Nb₂Al (I4/mmm) / PBEsol+SOC / minimum optical phonon frequency ω_min at the Γ point (imaginary modes negative): 179.2 cm-1
SnCo₃Ge₂ (P6/mmm) / PBEsol / minimum optical phonon frequency ω_min at the Γ point (imaginary modes negative): 93.10 cm-1
Li₄ZnAs₂ (R-3m) / PBEsol / minimum optical phonon frequency ω_min at the Γ point (imaginary modes negative): 26.51 cm-1 / average high-frequency dielectric constant: 7.053 / Tr(κL)/3 at room temperature: 3.901 W/(m·K) / lattice thermal conductivity perpendicular to the c axis at room temperature: 4.305 W/(m·K) / phonon thermal conductivity along the c-axis at room temperature: 3.092 W/(m·K) / mean κ_lat of the monoisotopic crystal at room temperature: 3.949 W/(m·K)
YScN₂ (Pmmn), +1.5% biaxial strain in the (001) plane / r²SCAN (remark: doubtful: two programs disagree under PBEsol) / minimum optical phonon frequency ω_min at the Γ point (imaginary modes negative): 49.15 cm-1
CdRuPdIn (F-43m) / PET-OMat-S (machine-learned potential) / minimum optical phonon frequency ω_min at the Γ point (imaginary modes negative): 131.8 cm-1
KBiSSe (R3m) / PET-OMAD-S (machine-learned potential) / minimum optical phonon frequency ω_min at the Γ point (imaginary modes negative): 72.01 cm-1 / Tr(κL)/3 at room temperature: 1.634 W/(m·K) / lattice thermal conductivity perpendicular to the c axis at room temperature: 1.960 W/(m·K) / phonon thermal conductivity along the c-axis at room temperature: 0.983 W/(m·K) / mean κ_lat of the monoisotopic crystal at room temperature: 1.639 W/(m·K)
GaSb₃STe₅ (R3m), at 1 GPa / r2SCAN+rVV10 / minimum optical phonon frequency ω_min at the Γ point (imaginary modes negative): 18.39 cm-1
BaIr₂Cu (R3m), -3.6% biaxial strain in the (0001) plane, other dimensions held / PBEsol / minimum optical phonon frequency ω_min at the Γ point (imaginary modes negative): 61.97 cm-1
Ga₂Se₃ (I4₁md), +1.2% biaxial strain in the (001) plane / PBEsol / minimum optical phonon frequency ω_min at the Γ point (imaginary modes negative): 41.32 cm-1 / average high-frequency dielectric constant: 6.166 / long-wavelength index of refraction (isotropic average): 2.483 / ne − no: -0.109 [lab value: unstrained Ga2Se3 (F-43m): refractive index 2.7 (Wemple-DiDomenico fit to the index from reflectance below the gap); unstrained Ga2Se3 (phase not stated): electronic permittivity 8.9]
Ca₂PCl (R-3m) / PBEsol / minimum optical phonon frequency ω_min at the Γ point (imaginary modes negative): 95.95 cm-1 / average high-frequency dielectric constant: 5.745 / Tr(κL)/3 at room temperature: 2.317 W/(m·K) / lattice thermal conductivity perpendicular to the c axis at room temperature: 2.692 W/(m·K) / phonon thermal conductivity along the c-axis at room temperature: 1.567 W/(m·K) / mean κ_lat of the monoisotopic crystal at room temperature: 2.356 W/(m·K)
SnPtS₂Se₂ (P-3m1), -2% biaxial strain in the (0001) plane / rVV10 / minimum optical phonon frequency ω_min at the Γ point (imaginary modes negative): 27.61 cm-1
Sr₃VPO₈ (R3m) / r²SCAN / minimum optical phonon frequency ω_min at the Γ point (imaginary modes negative): -63.83 cm-1 / average high-frequency dielectric constant: 3.292 / long-wavelength index of refraction (isotropic average): 1.815 / ne − no: 0.007